Calculated properties

Ca₂SnGeP₄ (I-4) / DFT-r2SCAN / hole mass (harmonic mean over directions): 0.436 m_e
Zr₂Si (I4/mcm), +1.6% equibiaxial strain in (001), other strain components zero / DFT-HSE06 / density of states within about 0.2 eV of the Fermi level: 0.392 states/eV per atom / energy relative to the unstrained cell: 9.618 meV/atom / mean in-plane stress, positive in tension: 4.786 GPa
hexagonal diamond Si (P63/mmc), +3% shear strain between [1-100] and [0001] / r²SCANh / calculated band gap: 0.99 eV [experiment: unstrained Si (4-layer polytype, P63/mmc): band gap 1.2 eV (optical transmission)]
CoRu₇ (Fm-3m) / DFT-HSE06 / Poisson's ratio (Hill average): 0.232 / longitudinal speed of sound in a polycrystal: 7.239 km/s / transverse speed of sound in a polycrystal: 4.276 km/s / elastic Debye temperature: 601.4 K
Ag₂CdGeSeTe₃ (Cm), uniaxially strained by +1% along [100] / DFT-PBEsol / volume: 29.8 Å³ per atom
HgGaAsS (R3m) / DFT (LDA) / volume: 23.3 Å³ per atom
KAsS₂ (P-3m1) / DFT (LDA) / elastic Debye temperature: 362.4 K
PtGeS (Pca2₁) / DFT-HSE06 (remark: doubtful: it includes the strain energy of another functional's geometry) / formation energy: -0.72 eV per atom
GaBP₂ (P3m1), ε = +2% along [1-100], all other strain components zero / DFT-HSE06 / calculated band gap: 1.04 eV
BaSrPdGa (R3m) / DFT-r2SCAN / lowest optical phonon at the zone centre (negative if imaginary): 49.64 cm⁻¹
TlSbF6 (R-3m), +1.5% shear strain between [1-100] and [11-20] / DFT (LDA) / calculated smallest direct gap: 4.573 eV
PtRh₂Zn (Cmmm) / DFT-PBEsol / lowest optical phonon at the zone centre (negative if imaginary): 75.08 cm⁻¹
CsNbO3 (R3m), on the lattice of TlNbO3 / DFT-PBEsol / calculated band gap: 2.40 eV
ZnSiN2 (P3m1), at 9 GPa / DFT-r2SCAN / lattice constant a: 2.998 Å / lattice constant c: 5.155 Å / density: 5.025 g/cm³ / mean distance to the nearest neighbour: 1.758 Å / shortest distance from Zn to its first shell of neighbours: 1.921 Å / longest distance from Zn to its first shell of neighbours: 2.047 Å
Sn₂Be₂SSe₃ (P3m1) / PET-OMAD-S (machine-learned potential) / formation energy: -0.48 eV per atom
SrCaNI (P-3m1), -0.5% biaxial strain in the (0001) plane / DFT-r2SCAN / static dielectric constant: 14.0
BaLaZn2Sb2 (P-3m1) / DFT-PBEsol (remark: without LO-TO splitting) / highest zone-center phonon frequency: 198 cm⁻¹
HfZrMoRh (P4mm) / DFT-HSE06 / density of states within about 0.2 eV of the Fermi level: 0.618 states/eV per atom / mean Fermi velocity: 4.293 10⁵ m/s
Cs₃Rb₅Se₄ (Pm) / DFT-HSE06 / formation energy: -1.13 eV per atom
Mg₂CdZnSe₄ (Cm) / DFT-PBEsol / lowest optical phonon at the zone centre (negative if imaginary): 42.00 cm⁻¹ / mean electronic relative permittivity: 5.938 / long-wavelength refractive index (mean over directions): 2.437
FePtNi₂N (P4/mmm) / DFT-PBEsol (remark: not the ground state) / density: 11.84 g/cm³ / mean distance to the nearest neighbour: 2.039 Å / lattice constant a: 3.779 Å / lattice constant c: 3.754 Å / mean distance from the Fe site to its 2 nearest neighbours: 1.877 Å
SnTiPtSe₆ (R3) / r²SCAN+D3(BJ) / highest zone-centre vibration of the computed cell: 248.6 cm⁻¹
LaAlPAs (R3m), on the lattice of TlAlPAs / sX-LDA / calculated smallest direct gap: 1.552 eV
NaLiGa₂S₄ (I-4) / DFT-HSE06 / calculated smallest direct gap: 4.064 eV